DFT-PBEsol predicts that Ge$_2$SiN$_4$ [Cc] (biaxially strained by +1.5% in the (100) plane) has an average in-plane stress (tensile positive) of 6.043 GPa.
RPBE gives Ti$_5$CN$_4$ [R$\bar{3}$m] an E$_{form}$ of -1.61 eV atom⁻¹.
GW (G0W0@PBE) predicts that o-hafnium oxide [Pca2$_1$] has a theoretical E$_g$^dir of 6.223 eV. Experiment gives HfO2 (phase not stated) a smallest direct gap of 5.9 eV.
PET-OMAD-S (machine-learned potential) gives SnGe [Pmma] (+1.5% shear, axes [100] and [010]) a min. optical phonon freq. at Γ (imag. as negative) of 46.29 cm^-1.
DFT-PBE gives PbSn$_3$S$_8$ [Cmmm] a theoretical band gap of 0.00 eV.
RPBE predicts that tetragonal lithium indium oxide (biaxially strained by -1.2% in the (001) plane) has a mean atomic volume of 11.9 Å³/atom.
MACE-MPA-0 (machine-learned potential) gives CuZn$_3$O$_4$ [Cm] an isotropic shear modulus μ (Hill approximation) of 30.50 GPa, a modulus of elasticity (Hill average) of 84.53 GPa, a ν (Hill average) of 0.386, a polycrystalline longitudinal sound velocity of 5.484 km/s, an isotropic aggregate V$_S$ of 2.364 km/s and a Θ$_D$ (elastic) of 344.4 K.
DFT (LDA) gives LiAuF$_6$ (lithium hexafluoroaurate) [R$\bar{3}$] (biaxially strained by +1.6% in the (0001) plane) a mean atomic volume of 10.7 Å³/atom.
DFT-r2SCAN predicts that PdCd [P-6m2] (on the lattice of AgCd) has a single-crystal elastic constant C13 of 53.97 GPa, a single-crystal elastic constant C33 of 122.4 GPa, a single-crystal elastic constant C44 of 23.13 GPa, a ν (Hill average) of 0.349, a polycrystalline longitudinal sound velocity of 3.215 km/s and an isotropic aggregate V$_S$ of 1.549 km/s.
DFT-PBE predicts that NaLaZr$_2$O$_6$ [Amm2] has a harmonic average of the effective mass of holes over crystal directions of 1.528 m0.
MACE-MPA-0 (machine-learned potential) gives monoclinic ordered In0.5Ga0.5AlSe3 [Cm, No. 8] a K$_0$ of 23 GPa.
r2SCAN+rVV10 gives AuCuSnBi [P3m1] a mean density of states in a window of roughly ±0.2 eV centred on E$_F$ of 0.432 states/eV per atom and an average band velocity magnitude at E$_F$ of 8.081 10⁵ m/s.
DFT-PBEsol predicts that RuCu$_4$Al$_{10}$ [R$\bar{3}$m] ((0001)-plane biaxial strain: +2.4%, cell clamped out of plane) has a theoretical band gap of 0.00 eV.
DFT-r2SCAN predicts that InPb [Pm$\bar{3}$m] has a theoretical band gap of 0.00 eV. In the lab, InPb (phase not stated) shows a band gap of 0 eV (a metal, no gap).
DFT-r2SCAN gives Zn6SeS2Te3 [P31m] a theoretical band gap of 0.84 eV.
DFT (LDA) predicts that MgCd$_2$SSe$_2$ [Imm2] ((001)-plane biaxial strain: -3.6%, cell clamped out of plane) has a theoretical E$_g$^dir of 1.213 eV.
MACE-MPA-0 (machine-learned potential) gives Mg2SSe [R3m] (remark: without LO-TO splitting) a highest-frequency Γ mode without LO–TO splitting of 316 cm^-1.
DFT-PBEsol gives Ga$_4$P$_3$Bi [Amm2] a theoretical band gap of 0.00 eV.
DFT-r2SCAN predicts that CaHgOS [P6$_3$mc] (biaxially strained by -1.6% in the (0001) plane) (remark: without LO-TO splitting) has a highest-frequency Γ mode without LO–TO splitting of 536 cm^-1.
r2SCAN+rVV10 gives SiC (silicon carbide) [P$\bar{6}$m2] (biaxially strained by +3.6% in the (0001) plane) an energy difference ΔE with respect to the unstrained lattice of 73.58 meV/atom and an average in-plane stress (tensile positive) of 21.62 GPa.
SevenNet-0 (machine-learned potential) gives InGa$_2$AlO$_6$ [R3] (biaxially strained by +1.2% in the (0001) plane) an energy difference ΔE with respect to the unstrained lattice of 3.594 meV/atom and an average in-plane stress (tensile positive) of 4.520 GPa.
DFT-r2SCAN gives Co$_2$NI [P3m1] a magnetization M of 1.24 μ_B/atom.
PET-OMat-S (machine-learned potential) gives V2PtNiSi4 [Pm] a mean atomic volume of 13.9 Å³/atom.
DFT-PBEsol gives PbGeTi$_2$O$_6$ [P4/mmm] a mean atomic volume of 11.7 Å³/atom.
HSE06@PBE predicts that CsRbZrF$_6$ [P$\bar{3}$m1] (+1.5% axial strain in the [1$\bar{1}$00] direction) has a theoretical E$_g$^dir of 9.516 eV.
rev-vdW-DF2 predicts that Ti3MoSe4Te4 [P3m1] has a mean atomic volume of 24.0 Å³/atom.
BLYP predicts that wilkmanite (trinickel tetraselenide) (biaxially strained by +3% in the (010) plane) has a mean atomic volume of 19.5 Å³/atom. Experiment gives unstrained Ni3Se4 (C2/m) a volume of 16.79 Å³/atom (diffraction).
DFT-PBEsol predicts that TiVMoN$_3$ [P3m1] (under 2 GPa pressure) has a cell length a of 2.914 angstrom, a c-axis length of 7.458 angstrom, a density of 7.169 g/cm³, a mean distance to the closest neighbouring atom of 2.067 angstrom, a shortest bond length from V to its first coordination sphere of 2.011 angstrom and a maximum first-shell V–neighbour separation r$_{max}$ of 2.087 angstrom.
DFT (LDA) gives GeSi$_4$C$_5$ [R3m] (under 6 GPa pressure) a mean atomic volume of 10.0 Å³/atom.
MEAM (force field) gives PtNi$_3$ [Pmmm] (+1.6% axial strain in the [010] direction) a mean atomic volume of 12.0 Å³/atom.
PET-MAD-S 1.6 (machine-learned potential) predicts that W2BSi [P-6m2] has a mean atomic volume of 13.0 Å³/atom.
rev-vdW-DF2 predicts that monoclinic W2Ti2SeSTe6 [Pm, no. 6] (+1.5% biaxial strain in the (001) plane) has a cell length a of 6.203 angstrom, a length of lattice vector b of 3.571 angstrom, a c-axis length of 13.73 angstrom, a density of 7.321 g/cm³, a mean distance to the closest neighbouring atom of 2.625 angstrom and a shortest bond length from Te to its first coordination sphere of 2.745 angstrom.